DFT results

When Na6Si2O7 [No. 13] (keeping the Ag6Si2O7 lattice) is calculated with evGW0@r2SCAN, the theoretical Eg^dir is 6.331 eV.

When GeBi2Sb2Te7 [P-3m1] is calculated with r²SCAN (remark: doubtful: it includes the strain energy of another functional's geometry), the enthalpy of formation is -0.16 eV atom⁻¹.

In the lab, unstrained ZnS (phase not stated) shows an electron mass of 0.27 m_e. We ran PBEsol on 6H-ZnS (under uniaxial strain of -3% in the [11-20] direction) and found that its average electron effective mass is 0.17 mₑ.

When TlCuTe2 [No. 115] is calculated with BEEF-vdW, the volume is 33.8 Å³ per atom.

We ran rVV10 on V5MnFe4 [P4/mmm] and found that its bulk modulus B0 is 216 GPa.

When BiGa [No. 87] (at 4 GPa) is calculated with PET-OMat-S (machine-learned potential), the volume is 25.0 Å³ per atom.

We ran r²SCAN on Pd2LaMg [No. 166] and found that its density of electronic states g(E) within roughly 0.2 eV on either side of the Fermi level is 0.427 states/eV per atom and its ⟨vF⟩ is 5.502 10⁵ m/s.

When ordered Hf0.75Zr0.25Fe [No. 123] ([110], [001] shear strain component = +1.12%) is calculated with PBEsol, the theoretical electronic band gap is 0.00 eV.

We ran r²SCAN on Zn2SnCuO4 [No. 10] and found that its volume is 12.9 Å³ per atom.

When CuLi2SbS4 [No. 7] is calculated with HSE06, the theoretical electronic band gap is 2.15 eV.

We ran LDA on MgZn3S3Te [P3m1] (+4.5% shear strain between [0001] and [1-100]) and found that its harmonic average of the effective mass of holes over crystal directions is 0.293 mₑ.

When Au2InBi [P4/mmm] is calculated with PBEsol, the lowest ω_opt(Γ) (< 0 if imaginary) is 20.75 cm⁻¹.

When La4Ni6Au2SiGe7 [I-42m] is calculated with SevenNet-0 (machine-learned potential), the bulk modulus B0 is 110 GPa.

When Ir2Ga5 [C2/c] is calculated with r²SCAN, the volume is 16.2 Å³ per atom.

When AlFe2Hf [No. 225] (under uniaxial strain of +2% in the [110] direction) is calculated with LDA (remark: doubtful: the smearing may have much effect on the result), the spin polarisation in the vicinity of the Fermi level is -48.10 % and the highest spin moment of any atom is 0.380 Bohr magnetons.

When FeTa2Si2 [No. 127] is calculated with r²SCAN, the mass per unit volume is 11.17 g/cc, the mean distance to the closest neighbouring atom is 2.400 Å, the unit-cell edge length a is 5.891 Å, the c is 4.061 Å and the average Fe-site bond length (4 nearest neighbors) is 2.268 Å.

We ran PBEsol on Mg5Na [No. 191] and found that its mass per unit volume is 1.503 g/cc, its mean distance to the closest neighbouring atom is 3.113 Å, its unit-cell edge length a is 6.032 Å, its c is 5.068 Å and its average Na-site bond length (18 nearest neighbors) is 3.787 Å.

We ran optB86b-vdW on TaHfSeTe3 [No. 6] and found that its theoretical electronic band gap is 0.00 eV.

When ZrAu2Al [Fm-3m] is calculated with EAM (force field), the isotropic shear modulus μ (Hill approximation) is 15.50 GPa, the E_Hill is 44.43 GPa, the elastic stiffness coefficient c11 is 114.3 GPa, the elastic stiffness coefficient c12 is 110.2 GPa, the elastic stiffness coefficient c44 is 42.32 GPa and the νH is 0.434.

We ran rev-vdW-DF2 on MnS2 [No. 164] (under biaxial strain of +2.4% in the (0001) plane) and found that its magnetization M is 0.95 Bohr magnetons per atom.

We ran OFR2 on Ti2CrN3 [I4/mmm] and found that its density of electronic states g(E) within roughly 0.2 eV on either side of the Fermi level is 0.355 states/eV per atom, its spin polarisation in the vicinity of the Fermi level is -19.32 % and its highest spin moment of any atom is 2.266 Bohr magnetons.

We ran MVS on Mn4V3Si [No. 166] (remark: doubtful) and found that its density of electronic states g(E) within roughly 0.2 eV on either side of the Fermi level is 0.597 states/eV per atom, its spin polarisation in the vicinity of the Fermi level is 25.64 % and its highest spin moment of any atom is 2.289 Bohr magnetons.

Experimentally, unstrained MgGeO3 (Pbca) has an optical gap of 5.68 eV (polycrystal, 295 K, diffuse reflectance). When post-perovskite MgGeO3 ((001) in-plane biaxial strain of +1%, no out-of-plane cell relaxation) is calculated with LDA, the theoretical electronic band gap is 2.68 eV.

When HfOSe [No. 129] (under biaxial strain of -0.75% in the (110) plane) is calculated with HSE06, the volume is 14.3 Å³ per atom.